When Sn5Ge3 in P-43m is calculated with DFT (r2SCAN), the formation energy per atom is 0.04 eV per atom.
We ran PET-OMat-S (machine-learned potential) on ordered AlP0.5As0.5 in P3m1 (at 2 GPa) and found that its cell volume per atom is 21.6 Å3/atom.
We ran RPBE on ZB indium(III) phosphide (+2% uniaxial strain along [111], other dimensions held) and found that its orientationally averaged effective hole mass (harmonic average) is 0.077 m_e, its strain energy is 3.181 meV/atom and its uniaxial tensile stress (negative in compression) is 2.119 GPa. In experiments on unstrained InP (F-43m), the hole mass is 0.4 m_e (averaged).
We ran SevenNet-l3i5 (machine-learned potential) on strontium tungsten rhenium oxide (Sr2WReO6) in Fm-3m and found that its aggregate compressional wave velocity V_P is 5.124 km s⁻¹, its aggregate shear-wave velocity V_S is 1.925 km s⁻¹ and its Debye temperature derived from elastic moduli is 273.5 K.
We ran PW91 on zirconium niobium nitride (ZrNb5N6) in R32 (remark: doubtful: it includes the strain energy of another functional's geometry) and found that its formation energy per atom is -1.46 eV per atom.
When intermetallic PdAu3Ag in P3m1 is calculated with DFT (PBE), the cell volume per atom is 19.9 Å3/atom.
When magnesium zinc oxide (Mg2ZnO3) in P-3m1 is calculated with DFT (PBE), the orientationally averaged effective hole mass (harmonic average) is 1.073 m_e.
We ran PBE+D3(BJ) on copper indium iodide (CuInI4) in R-3m (+3% biaxial strain in the (0001) plane) (remark: doubtful) and found that its electronic density of states near the Fermi level (within about 0.4 eV) is 0.825 states/eV per atom.
When WTa3O8 in Pmmm is calculated with PW91, the cell volume per atom is 11.8 Å3/atom.
We ran PET-OMat-S (machine-learned potential) on Ba2MnTaO6 in P4/mmm and found that its cell volume per atom is 14.1 Å3/atom.
We ran DFT (r2SCAN) on Zn2SeTe in R3m (+3% uniaxial strain along [0001]) and found that its strain energy is 6.173 meV/atom and its uniaxial tensile stress (negative in compression) is 2.623 GPa.
We ran HSE03 on magnesium mercury zinc oxide (MgHgZnO3) in P3m1 and found that its calculated energy gap is 0.80 eV.
When ordered In0.75Ga0.25Se0.75S0.25 in P3m1 is calculated with r2SCAN+rVV10, the calculated energy gap is 0.84 eV.
We ran PBE+D3(BJ) on GaAl4P5 in Imm2 (-0.5% uniaxial strain along [010]) and found that its orientationally averaged effective hole mass (harmonic average) is 0.324 m_e.
When ordered MgS0.25Se0.25Te0.5 in P-42m (-1% biaxial strain in the (001) plane) is calculated with MACE-MPA-0 (machine-learned potential), the cell volume per atom is 29.3 Å3/atom.
When cubic boron arsenide (-1.6% biaxial strain in the (001) plane) is calculated with PET-OMat-S (machine-learned potential) (remark: without LO-TO splitting), the ω_max(Γ) is 703 cm⁻¹. When unstrained BAs (zinc blende, F-43m) is measured, the highest zone-centre phonon is 698 cm⁻¹ (single crystal, 294 K, Raman spectroscopy).
When o-triiron boride is calculated with DFT (r2SCAN), the electronic density of states near the Fermi level (within about 0.4 eV) is 0.478 states/eV per atom, the electron spin polarization in an energy window around E_F is -39.52 % and the maximum atom-resolved spin moment is 2.695 Bohr magnetons.
When Rh6PtNi in P-6m2 is calculated with DFT (PBEsol), the formation energy per atom is 0.06 eV per atom.
When Janus SnSSe in P3m1 is calculated with PBE+D3(BJ), the cell volume per atom is 24.0 Å3/atom.
When Sc2PBr in P4/mmm (at 12 GPa) is calculated with PET-MAD-S 1.6 (machine-learned potential), the min. optical phonon freq. at Γ (imag. as negative) is 103.7 cm⁻¹.
We ran optB86b-vdW on B2 AlRu and found that its electronic density of states near the Fermi level (within about 0.2 eV) is 0.799 states/eV per atom and its mean Fermi velocity ⟨v_F⟩ is 5.532 10⁵ m/s.
We ran DFT (r2SCAN) on indium scandium oxide (InSc3O6) in Pm (at 2 GPa) and found that its electron effective mass is 0.53 m_e.
When L11 NiCu in R-3m (-2.4% uniaxial strain along [1-100]) is calculated with DFT (PBEsol), the mean Fermi velocity ⟨v_F⟩ is 3.552 10⁵ m/s, the strain energy is 4.704 meV/atom and the uniaxial tensile stress (negative in compression) is -5.502 GPa.
We ran PET-OMat-S (machine-learned potential) on ZrNb2MoN4 in Cm (remark: without LO-TO splitting) and found that its ω_max(Γ) is 537 cm⁻¹.